{"compound": "cubic Hf-Cu compound HfCu", "space_group": "#221", "method": "AM05", "D(E) averaged from about 0.2 eV below to about 0.2 eV above E_F [states/eV per atom]": 1.466, "mean carrier speed at the Fermi energy [10⁵ m/s]": 2.597, "second-order elastic constant C12 [GPa]": 141.2}
{"compound": "trigonal lanthanum yttrium sulfide", "space_group": "#156", "system": "+2.4% uniaxial deformation along [0001]", "expt.": "unstrained LaYS3 (P21/m): band gap = 2.0 eV (at an unstated temperature)", "method": "GW (G0W0@PBE)", "theoretical minimum direct band gap [eV]": 3.322}
{"compound": "rhombohedral gallium aluminum nitride GaAl6N7", "space_group": "#160", "system": "at p = 10 GPa", "method": "PBE+D3", "orientationally averaged effective hole mass (harmonic average) [m0]": 0.761}
{"compound": "orthorhombic hafnium monosilicide", "space_group": "#62", "system": "in the TiSi lattice", "method": "LDA (VWN)", "theoretical E_g [eV]": 0.00}